Simulation summary

Ni3Si2(110) surface [Cmcm], no spin / DFT-r2SCAN / surface energy 2.1 J/m²
CaNi4B(11-20) surface [P6/mmm], no spin / DFT-r2SCAN / work function 3.9 eV
PdGeS3 [C2/m], Ge(S) / r²SCAN+rVV10, against HSE06's band edges / defect's acceptor level, above the valence-band top 1.95 eV / defect's deepest level, from the nearer band edge 0.28 eV
scheelite-type scandium vanadate(114) surface / DFT-r2SCAN / surface energy 0.9 J/m²
Cu16FeMo7O32 [P1] / DFT-r2SCAN / formation energy -1.3 eV per atom
La2Pd4Cu3 [Cmce] / DFT-r2SCAN / theoretical band gap 0.0 eV
Zr4Zn3(21-30) surface [P6/mmm] / DFT-r2SCAN / surface energy 1.9 J/m²
MgPdAl [Amm2] / DFT-r2SCAN / volume 17 Å³ per atom
NaBa3O [Amm2] / DFT-r2SCAN (remark: the magnetic order is undecided) / largest atomic moment 0.05 μB / magnetisation 0.03 T / size of the spin polarisation at Fermi level 10 %
Mg3PdCu [Cmcm], compare: mixture / PBEsol against the same mixture relaxed again / energy in PBEsol above the mixture of its competing phases 45 meV per atom
gadolinium titanate pyrochlore / DFT-HSE06 / largest atomic moment 6.83 μB / magnetisation 0.00 T / lead of parallel spins over the best other order -2 meV per magnetic atom; vs experimental value: ordered moment = 1.9 μB (pyrochlore, for Gd, 0.25 K, less ordered Gd sublattice (1/4 of sites), 4-k model, neutron diffraction)
Y4N3 [R-3m] / DFT-r2SCAN / density 5.44 g/cm³ / energy above competing phases 20 meV/atom / cohesive energy 6.07 eV/atom / states at Fermi level 0.22 per eV per atom
Fe2Ir [I4/mmm] / DFT-r2SCAN / mean surface energy of the equilibrium shape 2.60 J/m² / flatness of the equilibrium shape 1 / elongation of the equilibrium shape 1 / sphericity of the equilibrium shape 0.96 / formation energy of a 5 nm particle 0.097 eV per atom
scheelite-type calcium molybdate [I41/a] / DFT-HSE06 / theoretical band gap 4.9 eV; vs experimental value: band gap = 3.87 eV (powder, optical band gap)
Ag2GeS3 [Cc] / r²SCAN+rVV10 / volume 21 Å³ per atom; vs experimental value: Ag2GeS3 (Cmc21): volume = 22.06 Å³/atom (diffraction)
Ga4SnSb2Te [I-42m], interstitial O / r²SCAN+rVV10 / volume that one added O atom takes up 13.1 Å³ / change of the cell's net moment with one O atom added 0.00 μB
Pt2Ga2Al [P-3m1], N(i) / DFT-r2SCAN / binding energy of one added N atom -2.04 eV / volume that one added N atom takes up 11.1 Å³ / change of the cell's net moment with one N atom added 0.00 μB
InGaO3 II(10-10) surface / band alignment (HSE06, as a correction to r²SCAN+rVV10) / limiting barrier from CdTe by HSE06 0.17 eV / barrier for holes from CdTe by HSE06 at the most stable face 1.57 eV / barrier for electrons from CdTe by HSE06 at the most stable face 0.17 eV
perovskite YVO3 [Pnma] / r²SCAN+U / lowest optical vibration at Γ 117 cm⁻¹
La2Pt4B [P21/m], no spin / DFT-r2SCAN / formation energy -1.1 eV per atom
CsAsBr4 [P21/c] / r²SCAN+rVV10 / volume 36 Å³ per atom
LuSnSbO6 [P312], (10-11) surface / DFT-r2SCAN / surface energy 1.2 J/m²
V6IrSi(211) surface [Pm-3] / DFT-r2SCAN / work function 4.3 eV
Bi2Ga4O9 [Pbam] / DFT-r2SCAN / volume 13 Å³ per atom; vs experimental value: volume = 12.96 Å³/atom (diffraction)
LiNbO3-type zinc metagermanate, ion: O, by: vacancy, directions: 3 / r²SCAN (on a learned potential's structures, which DFT didn't relax again where its forces were small, with any size correction from that potential's own relaxations) / migration barrier for O by vacancies in all three directions 0.78 eV
YSc3O6 [Ia-3] / DFT-PBEsol / formation energy -3.6 eV per atom
NaBi2FeO6 [P21] / r²SCAN+U / density 7.75 g/cm³ / energy above competing phases 38 meV/atom
La4Te3S [R-3m], (01-18) surface / DFT-r2SCAN (remark: on (01−18), O next to La, H to S) / barrier to splitting adsorbed H2O in r2SCAN 0.76 eV / barrier to splitting gaseous H2O in r2SCAN 0.05 eV / transition-state energy for splitting H2O in r2SCAN 0.054 eV
PbCo15(CO3)16 [R-3] / r²SCAN+U / magnetic moment 0.0 μB per atom
Ag3O [P-31m] / DFT-r2SCAN / magnetic moment 0.0 μB per atom
Cs2HgSnTe4 [I-42m] / DFT-HSE06 / theoretical band gap 1.3 eV
ZrFe2SiC [Cmcm] / DFT-r2SCAN / bulk modulus 178 GPa